At the LDA level, Ga3AlO6 (Cm) (-1.5% (001) biaxial strain, out-of-plane dimension fixed) shows an orientationally averaged effective hole mass (harmonic average) of 2.815 m₀. At the PBE0@PBE level, K2PtSeS (Pmmm) (-2.4% (001) biaxial strain, out-of-plane dimension fixed) shows a computed energy gap of 2.79 eV. According to SevenNet-l3i5 (machine-learned potential), GeSi3 (Fmm2) (uniaxial strain ε = -1.5% along [001]) has a strain energy of 1.179 meV per atom and a uniaxial stress (tension positive) of -1.116 GPa. According to MACE-MPA-0 (machine-learned potential), alpha-Zr (P6_3/mmc) (+2% (10-10) biaxial strain) has a strain energy of 8.407 meV per atom and a mean in-plane stress (negative in compression) of 2.852 GPa. According to TPSS, Nb2RuNiSi2 (R-3m) (remark: doubtful) has a density of states within about 0.2 eV of the Fermi energy of 0.310 states/eV per atom. According to r2SCAN, SbB4As5 (R3m) has a volume per atom of 16.4 A^3/atom. In experiments on Ga2S3 (Cc), the band gap is 3.05 eV (monoclinic, single crystal, 300 K, thermoreflectance). At the HSE06@PBE level, monoclinic Ga2S3 (Cc) shows a computed Eg (direct) of 3.065 eV. At the PBEsol+U level, NaCuO (I4/mmm) (-1.5% (100) biaxial strain) (remark: doubtful) shows an orientationally averaged effective hole mass (harmonic average) of 5.138 m₀. At the PET-OMat-S (machine-learned potential) level, Al2AsSb (R3m) shows a frequency of the lowest Γ-point optical mode (negative values denote imaginary frequencies) of 58.78 cm⁻¹. At the r2SCAN level, Sr2PbTi3O9 (P4/mmm) (+1% biaxial strain in the (001) plane, other dimensions held) shows a computed energy gap of 2.24 eV. When unstrained FeI3O9 (P63) is measured, the ordered moment is 4.08 μB (for Fe, 1.6 K, neutron powder diffraction). According to optB88-vdW, FeI3O9 (P63) (+0.8% uniaxial strain along [0001]) (remark: not the ground state; doubtful) has a largest local magnetic moment (spin contribution) of 3.921 Bohr magnetons. According to PET-MAD-S 1.6 (machine-learned potential), ZrTi2N3 (P-3m1) (-3% biaxial strain in the (0001) plane) has a volume per atom of 10.1 A^3/atom. At the PET-OMat-S (machine-learned potential) level, Ti2CoCu (Pm) shows a volume per atom of 13.7 A^3/atom. As measured, Mg3NF3 (Pm-3m) has a volume of 10.71 Å³/atom (diffraction). According to PET-MAD-S 1.6 (machine-learned potential), Mg3NF3 (Pm-3m) has a volume per atom of 10.6 A^3/atom. At the PBE level, Fe2CoNiB4 (Pm) (-1.5% (100) biaxial strain, out-of-plane dimension fixed) shows a density of states within about 0.2 eV of the Fermi energy of 0.436 states/eV per atom, a spin polarization ratio near the Fermi energy of -56.69 % and a largest local magnetic moment (spin contribution) of 0.819 Bohr magnetons. According to PBE+D3(BJ), WMoS3Se (P3m1) (+3% uniaxial strain along [1-100]) has an effective mass of electrons of 0.75 m₀. In the lab, SiO2 (amorphous) shows an electron mass of 0.5 m_e (film, tunnelling effective mass, thermally grown thin oxide, Fowler-Nordheim tunnelling). According to SCAN, high quartz (SiO2) (+0.75% (10-10) biaxial strain) has an effective mass of electrons of 0.52 m₀. According to MACE-MPA-0 (machine-learned potential), Fe2CoNiB2 (Fmm2) has a ΔHf of -0.25 eV atom⁻¹. At the r2SCAN level, Ag2Hg (P6/mmm) (on the lattice of Ag2Bi) shows a density of states within about 0.2 eV of the Fermi energy of 0.373 states/eV per atom. According to rev-vdW-DF2, WTi3Te8 (Imm2) has a volume per atom of 26.7 A^3/atom. At the PBE+D4 level, Cd2SSe (P3m1) (+2.25% (0001) biaxial strain, out-of-plane dimension fixed) shows a computed Eg (direct) of 0.677 eV. According to PBEsol, Nd2V2O7 (Fd-3m) (-3% biaxial strain in the (001) plane) has a spin polarization ratio near the Fermi energy of 98.67 %, a largest local magnetic moment (spin contribution) of 2.850 Bohr magnetons and a mean in-plane stress (negative in compression) of -10.38 GPa. At the SevenNet-0 (machine-learned potential) level, Sc3AlN4 (P4/mmm) shows a volume per atom of 10.8 A^3/atom. At the LDA level, AlB7N8 (P-6m2) shows a computed energy gap of 2.33 eV.